Simulation summary

AgCu2Al [R-3m, No. 166]
functional: PET-MAD-S 1.6 (machine-learned potential)
elastic stiffness coefficient c44: 31.22 GPa

HfSi [Cmcm]
functional: MACE-MPA-0 (machine-learned potential)
remark: doubtful: it relaxed to a cell whose proportions differ from the given one's by over 8%
atomic volume: 19.4 Å³ per atom
lab value: HfSi (Pnma): volume 16.97 Å³/atom (diffraction)

Ag4PdCuSn2 [Pm, No. 6]
functional: PET-OMat-S (machine-learned potential)
remark: without LO-TO splitting
ω_max(Γ): 160 cm-1

Hf2SiN4 [Fd-3m, No. 227], +3% biaxial strain in the (111) plane, other dimensions held
functional: PET-MAD-S 1.6 (machine-learned potential)
strain energy E_s: 38.12 meV atom⁻¹
avg. in-plane stress (+ = tension): 16.86 GPa

FeB-type titanium monosilicide [Pnma, No. 62], +3% uniaxial strain along [001]
functional: r2SCAN
atomic volume: 15.0 Å³ per atom

YAl3N4 [P-43m, No. 215], at 4 GPa
functional: r2SCAN
calculated bandgap: 3.11 eV

hcp iridium [P63/mmc, No. 194], +1% biaxial strain in the (0001) plane
functional: PBEsol
remark: without LO-TO splitting
ω_max(Γ): 206 cm-1

GeSi7 [R3m]
functional: LDA
atomic volume: 20.1 Å³ per atom

HfTi2NbSi4 [Pmmm, No. 47]
functional: PET-OMAD-S (machine-learned potential)
min. optical phonon freq. at Γ (imag. as negative): -49.50 cm-1

hexagonal zirconium ruthenium phosphide
functional: r2SCAN
remark: doubtful: it includes the strain energy of another functional's geometry
E_form: -1.20 eV/atom

MnGaAlS4, free-standing 2D crystal, +4.5% uniaxial strain in its plane, at right angles to a shortest lattice vector
functional: PBE
net magnetization: 0.65 μ_B/atom

strontium monoxide (SrO) [P63/mmc, No. 194], started as wurtzite
functional: TPSS
relative energy (rocksalt phase = 0): 65.53 meV atom⁻¹

PdPBr [P212121, No. 19]
functional: PBE
calculated lowest direct bandgap: 0.321 eV

iron palladium (FePd) [Pm-3m, No. 221]
functional: PBEsol
remark: not the ground state
net magnetization: 1.69 μ_B/atom
lab value: Fe0.5Pd0.5 (alloy, Fm-3m): saturation moment per atom 1.586 μB

Ce2SrPbO6 [R3, No. 146], -1% biaxial strain in the (11-20) plane
functional: MACE-MPA-0 (machine-learned potential)
atomic volume: 16.5 Å³ per atom

Ge2SSe [Pmn21]
functional: LDA
calculated lowest direct bandgap: 1.010 eV
lab value: Ge2SSe (alloy, Pnma): smallest direct gap 1.38 eV (polarised absorption and photoreflectance)

Ti3W3Ru7 [R3m, No. 160], +1.2% biaxial strain in the (0001) plane
functional: PET-OMat-S (machine-learned potential)
atomic volume: 15.4 Å³ per atom

CuBiPCl [P3m1]
functional: PET-MAD-S 1.6+D3(BJ) (machine-learned potential)
E_form: -0.30 eV/atom

NiGaZn2 [P4/mmm], +1.5% biaxial strain in the (001) plane
functional: PET-OMAD-S (machine-learned potential)
atomic volume: 13.7 Å³ per atom

plumbous fluoride (PbF2) [Fm-3m, No. 225], +1.2% biaxial strain in the (001) plane
functional: PBEsol
atomic volume: 16.8 Å³ per atom
lab value: unstrained PbF2 (Fm-3m): volume 17.46 Å³/atom (diffraction)

Ti3Fe5 [Im-3m], -3% biaxial strain in the (001) plane, other dimensions held
functional: PBEsol
remark: doubtful
strain energy E_s: 38.08 meV atom⁻¹

Ta3NbC4 [R-3m, No. 166], +3% biaxial strain in the (0001) plane
functional: LDA
remark: doubtful
strain energy E_s: 36.29 meV atom⁻¹

HfSnO4 [P21/m, No. 11]
functional: PBE
remark: doubtful
hole eff. mass (directional harmonic avg.): 4.235 m_0

SnPBr [P3m1], at 1 GPa
functional: rVV10
remark: without LO-TO splitting
ω_max(Γ): 294 cm-1